Computed values

Q: What does r²SCAN give for a (01-1)-oriented N3SrW surface (space group P1, no. 1) (remark: may be polar)?
A: The E_surf is 1.25 J m⁻².

Q: What does PBEsol ΔSCF, scaled to measurement give for cuspidine-type Ga2La4O9 (site: La4)?
A: The est. first 4f-to-5d transition energy of Ce(III) in absorption is 3.12 eV.

Task: estimate the r2SCAN+rVV10 result for a neutral vacancy on the Zn sublattice in As3PSn2Zn2 (space group C2, no. 5).
Answer: vacancy-induced change in total magnetic moment 0.00 μ_B

Task: estimate the PET-MAD, on structures that it relaxed and DFT didn't result for a (10-14)-oriented C2TaZr surface (space group R-3m, no. 166) (remark: on (10−14), with the saddle 0.39 eV below the gas).
Answer: MLIP activation barrier Ea for H2O dissociation from the gas phase at MLIP-optimized geometries 0.00 eV

Task: estimate the r²SCAN result for cubic Laves phase Co2Zr.
Answer: magnetic moment 0.68 Bohr magnetons per atom

Q: What does LDA against the same mixture relaxed again give for Ba3Ga3N5 (space group C2/c, no. 15) (compare: mixture)?
A: The energy above the competing phase assemblage in the local-density approximation is 14 meV atom⁻¹.

Q: What does HSE give for Zn3WO6 (space group R3)?
A: The calculated smallest valence-to-conduction band separation at the same k-point is 4.15 eV.

Q: What does r2SCAN+rVV10 give for TiSe5 (space group Cmcm)?
A: The exfoliation energy normalised by in-plane area is 17.7 meV Å⁻² and the exfoliation energy without dispersion correction is 3.94 meV Å⁻².

Task: estimate the r²SCAN result for HfIr2Zn (space group Fm-3m, no. 225).
Answer: volumetric mass density 16.93 g/cm^3, cohesive energy Ec 6.32 eV/atom and DOS at the Fermi level 0.075 per eV per atom

Task: estimate the HSE06 without dispersion (on r2SCAN+rVV10's structures) result for As2S4Sn3Te2 (space group R-3m, no. 166) (scheme: MBD-FI, parts: layers).
Answer: exfoliation energy (HSE06, no vdW correction) -0.9 meV Å⁻²

Q: What does an optimally tuned hybrid (PBE-based, with a spin-orbit correction) give for 1T-HfSe2 (space group P-3m1, no. 164)?
A: The calculated difference between the minimum direct gap and the fundamental gap with the optimally tuned hybrid functional is 1.04 eV.

Q: What does r²SCAN give for N2TiZr2 (space group Immm, no. 71)?
A: The magnetic moment is 0.00 Bohr magnetons per atom.

Task: estimate the r2SCAN+U result for a (110)-oriented NiO3Si surface (space group C2/c, no. 15).
Answer: VBM depth below vacuum 7.29 eV

Task: estimate the RPBE result for the (110) surface of OsAl (space group Pm-3m).
Answer: DFT-RPBE adsorption energy E_ads of O -0.407 eV

Task: estimate the OFR2 result for Co4GaGe3 (space group R3).
Answer: volumetric mass density 9.09 g/cm^3 and DOS at the Fermi level 0.68 per eV per atom

Q: What does r²SCAN give for L21 Cu2InTi?
A: The magnetic moment is 0.00 Bohr magnetons per atom.